Calculated properties

At the PBEsol level, MgTa2O6 in P4_2/mnm shows an a-axis lattice constant of 4.727 Å and a c lattice constant of 9.176 Å. In the lab, it shows a = 4.713, c = 9.187 Å (trirutile).
According to revPBE, YbVO4 in I41/amd has an enthalpy of formation of -2.6 eV per atom.
At the CAM-B3LYP level, KAsSe2 in Cc (on the r2SCAN+rVV10 structure) shows a calculated minimum direct energy gap of 4.98 eV.
According to B3LYP, Li2ZnSnSe4 in Pc has a calculated electronic band gap of 2.7 eV. Experimentally, it has a band gap of 2.0 eV (monoclinic).
At the PBE level, rutile FeF2 in P4_2/mnm shows an a-axis lattice constant of 4.731 Å and a c lattice constant of 3.351 Å. When FeF2 (P42/mnm) is measured, a = 4.69, c = 3.31 Å (rutile).
At the RPBE level, Sn2P2S6 in Pc (remark: it relaxed far from the starting structure) shows an enthalpy of formation of -0.3 eV per atom.
At the MS2 level, MnGa4 in Im-3m (remark: in its own antiferromagnetic order) shows a total magnetic moment per atom of 0.0 Bohr magnetons per atom.
At the PBE0 level, GdScO3 in Pnma shows a calculated minimum direct energy gap of 6.98 eV.
At the PBE level, AlB2-type ScB2 in P6/mmm shows an a-axis lattice constant of 3.142 Å and a c lattice constant of 3.525 Å. Experimentally, ScB2 (P6/mmm) has a = 3.146, c = 3.517 Å (AlB2 type).
At the PBE level, perovskite NdScO3 shows a volume per atom of 13 Å³ per atom. In experiments on it, the volume is 12.91 Å³/atom (diffraction).
At the vdW-DF3-opt2 level, Sb2O3 in Fd-3m shows an enthalpy of formation of -1.4 eV per atom. Measurements on Sb2O3 (Fd-3m) find a formation enthalpy of -708.8 kJ/mol (cubic, 298 K).
According to r2SCAN+D4, scheelite-type BaMoO4 in I41/a has an enthalpy of formation of -2.8 eV per atom. Measurements on it find a formation enthalpy of -373.8 kcal/mol (298 K).
According to r2SCAN, corrected for spin-orbit coupling, NaCl-type YbS has an enthalpy of formation of -2.5 eV per atom. As measured, it has a formation enthalpy of -97.9 kcal/mol (298 K).
At the RPBE level, hexagonal LuMnO3 in P6_3cm shows an a-axis lattice constant of 6.125 Å and a c lattice constant of 11.544 Å. When it is measured, a = 6.046, c = 11.367 Å (300 K, neutron powder diffraction).
At the LAK level, MnGeP2 chalcopyrite shows a volume per atom of 22 Å³ per atom.
According to r2SCAN+rVV10, hexagonal GaN has a bulk elastic modulus of 201 GPa. As measured, it has a bulk modulus of 195 GPa (wurtzite).
At the vdW-DF-cx level, TbN in Fm-3m shows an effective isotropic shear modulus μ of 129 GPa, an isotropic modulus of elasticity E of 310 GPa, an isotropic Poisson ratio ν of 0.200, an elastic tensor component C11 of 368 GPa, an elastic tensor component C12 of 74.8 GPa and an elastic tensor component C13 of 74.8 GPa.
According to vdW-DF2, InBr3 in C2/m has an enthalpy of formation of -0.8 eV per atom. In experiments on it, the formation enthalpy is -428.9 kJ/mol, or -1.111 eV/atom (298.15 K).
According to r2SCAN0, rocksalt SrSe has an effective isotropic shear modulus μ of 30.9 GPa, an isotropic modulus of elasticity E of 75.9 GPa, an isotropic Poisson ratio ν of 0.227, an elastic tensor component C11 of 107 GPa, an elastic tensor component C12 of 16.0 GPa and an elastic tensor component C13 of 16.0 GPa.
At the HSE06 level, M-type hexaferrite BaFe12O19 shows an enthalpy of formation of -1.8 eV per atom.
At the HSE06 level, B1 SrTe shows an a-axis lattice constant of 6.699 Å. In the lab, it shows a = 6.659 Å (rock-salt (B1)).
At the rVV10 level, CaC2-type LuC2 shows a volume per atom of 13 Å³ per atom.
At the BEEF-vdW, with its ensemble's spread level, YAg2 in I4/mmm shows an enthalpy of formation of -0.3 eV per atom. In the lab, it shows a formation enthalpy of -79.8 kJ/mol (high-temperature direct synthesis calorimetry).
At the AM05 level, diaspore (AlO(OH)) in Pnma shows an elastic tensor component C33 of 270 GPa, an elastic tensor component C44 of 94.4 GPa and an elastic tensor component C66 of 128 GPa.
According to PBE+D3, Mo2BC in Cmcm has an effective isotropic shear modulus μ of 201 GPa, an isotropic modulus of elasticity E of 503 GPa, an isotropic Poisson ratio ν of 0.251, an elastic tensor component C11 of 558 GPa, an elastic tensor component C12 of 212 GPa and an elastic tensor component C13 of 231 GPa. Measurements on Mo2BC (Cmcm) find a Young's modulus of 460 GPa (orthorhombic).
At the HSE06 level, Ca2CuO3 in Immm shows a bulk elastic modulus of 122 GPa.
At the optB86b-vdW level, TmZn in Pm-3m shows an effective isotropic shear modulus μ of 35.6 GPa, an isotropic modulus of elasticity E of 91.5 GPa, an isotropic Poisson ratio ν of 0.286, an elastic tensor component C11 of 100 GPa, an elastic tensor component C12 of 56.6 GPa and an elastic tensor component C13 of 56.6 GPa. Experimentally, it has a shear modulus of 38.1 GPa (single crystal, 300 K, Hill average of measured single-crystal elastic constants), a Young's modulus of 97 GPa (single crystal, 300 K, Hill average of measured single-crystal elastic constants), a Poisson's ratio of 0.27 (single crystal, 300 K, Hill average of measured single-crystal elastic constants), a C11 of 103 GPa (300 K) and a C12 of 55.23 GPa (300 K).
According to r2SCAN+D4, calcite-type GaBO3 in R-3c has an enthalpy of formation of -2.4 eV per atom.
At the B3LYP level, Tl3AsS4 fangite (remark: it relaxed far from the starting structure) shows a calculated minimum direct energy gap of 3.34 eV. In the lab, it shows a band gap of 1.8 eV.
At the optB86b-vdW level, Cs3Cu2I5 in Pnma shows a volume per atom of 41 Å³ per atom. As measured, it has a volume of 42.57 Å³/atom (diffraction).
At the vdW-DF-cx level, B20 MnSi in P213 shows a μ_spin(Mn) of 0.94 μB. When it is measured, the ordered moment is 0.4 μB (B20, for Mn, approximate, helical ordered state).
At the PBE level, K3GdF6 in P21/c shows an ω_max(Γ) with LO-TO splitting of 437 1/cm.